Simulation summary

Crystal & Symmetry & Case & Theory & Atomic volume [A^3/atom] & measured \\
\hline
monoclinic Ca1 O5 U1 Zn1 & Pm & - & r2SCAN & 12 & - \\
HfAl3Si & Pmma & - & r2SCAN & 16 & - \\
Zr$_2$IrSn & Pnma & - & r2SCAN & 21 & - \\
silver chromium disulfide (AgCrS$_2$) & P6$_3$mc & - & r2SCAN & 18 & AgCrS2 (R3m): volume 17.93 Å³/atom (4 K, diffraction) \\
MnIn$_2$Te$_3$Se & Pmm2 & - & r²SCAN+rVV10 & 33 & - \\
Zn$_2$SnSiN$_4$ & Pmn2$_1$ & - & r²SCAN+rVV10 & 12 & - \\
YAl$_3$N$_4$ & I-42m & - & r2SCAN & 12 & - \\
lanthanum oxyselenide (La$_2$O$_2$Se) & P-3m1 & - & r²SCAN+rVV10 & 21 & volume 20.44 Å³/atom (diffraction) \\
ZnReCl$_6$ & P-31c & - & r²SCAN+rVV10 & 23 & - \\
aluminium nitride (AlN) & Pnma & ISPIN = 1 & r2SCAN & 12 & AlN (P63mc): volume 10.43 Å³/atom (diffraction) \\
Cs2TlMnBr3Cl3 & I4/mmm & - & HSE06 & 34 & - \\
Ag$_2$PtZrO$_5$ & Pmn2$_1$ & - & r2SCAN & 13 & - \\
BaGe2 & P-3m1 & - & r2SCAN & 28 & BaGe2 (I41/amd): volume 27.93 Å³/atom (diffraction) \\
AlTiN & P3m1 & - & r2SCAN & 12 & - \\
Sr$_4$CoFeN$_4$ & P2$_1$/m & - & r2SCAN & 18 & - \\
θ-TaN & P-6m2 & - & r2SCAN & 11 & volume 10.78 Å³/atom (diffraction) \\
AuGaHfS$_4$ & Imma & - & r²SCAN+rVV10 & 21 & - \\
Ti$_2$Nb$_7$WTe$_4$Se$_{12}$ & P-6m2 & - & r2SCAN & 22 & - \\
Bi$_2$PdHfSe$_6$ & P4/mmm & - & r²SCAN+rVV10 & 26 & - \\
Mg$_3$B$_2$N$_4$ & P-6 & - & r2SCAN & 11 & - \\
Al3C & P21/m & - & r2SCAN & 14 & - \\
In$_{33}$As$_{28}$S$_7$ & R3 & - & r²SCAN+rVV10 & 28 & - \\
Zr$_3$AlB$_8$ & P6/mmm & - & r2SCAN & 10 & - \\
LaVO4 & P21/c & no spin & r²SCANh & 14 & LaVO4 (P21/c): volume 13.91 Å³/atom (diffraction) \\